First-principles data

| Formula | Symmetry | System | Method | Remark | Result | experimental value |
|---|---|---|---|---|---|---|
| geikielite (MgTiO3) | R-3 | +2% biaxial strain in the (11-20) plane | HISS | - | theoretical smallest direct gap 5.998 eV | unstrained MgTiO3 (geikielite, R-3): band gap 3.7 eV |
| SrTiN2 | P4/nmm | - | ωB97X | - | theoretical smallest direct gap 6.553 eV | band gap 1.63 eV (polycrystal, optical absorption edge) |
| B₂AsSb | R3m | - | sX-LDA | - | theoretical smallest direct gap 1.781 eV | - |
| LaScTa₂O₈ | C2 | - | GW (G0W0@HSE06) | - | theoretical smallest direct gap 6.061 eV | - |
| TeSe₃O | P1 | ε_biax = +2% in the (010) plane, all other strains zero | r2SCAN50 | - | theoretical smallest direct gap 4.676 eV | - |
| InSbSe₃ | Cmc2₁ | [100] axis strained uniaxially by -3% | HSE06+D3(BJ) | - | theoretical smallest direct gap 1.554 eV | unstrained InSbSe3 (Pnma): band gap 0.92 eV (optical measurement) |
| rocksalt SrO | - | biaxial ε_∥ = -2.4%, (110) plane | r2SCAN | - | theoretical smallest direct gap 3.723 eV | SrO (Fm-3m): smallest direct gap 5.79 eV (at X, at an unstated temperature, by optical measurements, on a single crystal) |
| SiSe₂ | I4̄2d | - | HSE03 | - | theoretical smallest direct gap 3.309 eV | - |
| Cd5S3Se2 | R3m | - | HSE06 | - | theoretical smallest direct gap 1.611 eV | - |
| Sn3S2Se4 | P-3m1 | +4.5% biaxial strain in the (0001) plane | LDA | - | theoretical smallest direct gap 0.207 eV | - |
| Ag₂Al₂SSe₃ | C2 | - | HISS+SOC | - | theoretical smallest direct gap 2.970 eV | - |
| GaY₂BP₄ | Pm | lattice fixed to that of GaIn₂BP₄ | HSE06 | - | theoretical smallest direct gap 0.716 eV | - |
| CdHgZn₂Te₄ | R3m | - | rSCAN | - | theoretical smallest direct gap 0.616 eV | - |
| HP-Bi₂O₃ | P31c | ε_biax = +1.6% in the (0001) plane, all other strains zero | r2SCAN0+SOC | - | theoretical smallest direct gap 3.728 eV; energy relative to the unstrained cell 2.738 meV/atom; mean in-plane stress, positive in tension 1.649 GPa | unstrained Bi2O3 (β, tetragonal, P-421c): band gap 2.58 eV |
| PbSbO₂I | I4mm | - | LDA | - | theoretical smallest direct gap 1.638 eV | PbSbO2I (alloy, I4/mmm): band gap 2.48 eV (UV/Vis diffuse reflectance) |
| trigonal silver dicyanamide (AgC₂N₃) | - | [11̄00] axis strained uniaxially by +1% | PBEsol+D3(BJ) | - | theoretical smallest direct gap 3.213 eV | - |
| chalcopyrite ZnSiP₂ | I4̄2d | - | HSE06 | - | theoretical smallest direct gap 2.003 eV | smallest direct gap 3.03 eV (80 K, thermoreflection) |
| LuSi₂NbO₈ | I4̄ | lattice fixed to that of ScSi₂NbO₈ | PBEsol | - | theoretical smallest direct gap 2.903 eV | - |
| HfTiSnO₆ | P312 | external pressure of 1.5 GPa | optB88-vdW | - | theoretical smallest direct gap 2.564 eV | - |
| SrAl₂O₄ | Pnma | external pressure of 2.5 GPa | WC | - | theoretical smallest direct gap 4.463 eV | SrAl2O4 (P21) at ambient pressure: optical gap 6.5 eV (onset of fundamental absorption in VUV spectra) |
| Sn4GeS4Se6 | P3m1 | - | rVV10 | doubtful: the gap is so narrow that the bands may be crossed or inverted | theoretical smallest direct gap 0.304 eV | - |
| InAl₂GaAs₂Sb₂ | Pm | biaxial ε_∥ = +1.5%, (010) plane | QSGW | - | theoretical smallest direct gap 1.032 eV | - |
| RbAsTe2 | R3m | - | DD-r2SCANH | - | theoretical smallest direct gap 1.545 eV | - |
| KInCl₃ | R3 | biaxial ε_∥ = +0.5%, (0001) plane | GW (G0W0@HSE06) | - | theoretical smallest direct gap 4.935 eV | - |
| CdS | P3121 | - | HISS | doubtful: this method may have relaxed the cell to another structure than the given one | theoretical smallest direct gap 2.574 eV | CdS (hexagonal, P63mc): band gap 2.42 eV |
| InAl₃N₃P | Pm | ε_biax = -2.25% in the (001) plane, all other strains zero | r2SCANh | - | theoretical smallest direct gap 0.817 eV | - |
| HfTiN₂O | I4mm | - | HLE17 | - | theoretical smallest direct gap 1.612 eV | - |
| Na₃PSe₄ | Pmn2₁ | lattice fixed to that of Ag₃PSe₄ | GW (G0W0@r2SCAN) | - | theoretical smallest direct gap 3.108 eV | - |
| Al₃P₂As | I4̄m2 | - | DD-RSH-CAM | - | theoretical smallest direct gap 2.694 eV | - |
| SrCuAgSiSSe₃ | P1 | - | M08-SO | - | theoretical smallest direct gap 4.147 eV | - |
| AlGaP2O8 | Cm | - | vdW-DF-cx+U | - | theoretical smallest direct gap 4.553 eV | - |
| B5N4As | I-4 | on the lattice of B5N4P | HSE12s | - | theoretical smallest direct gap 4.652 eV | - |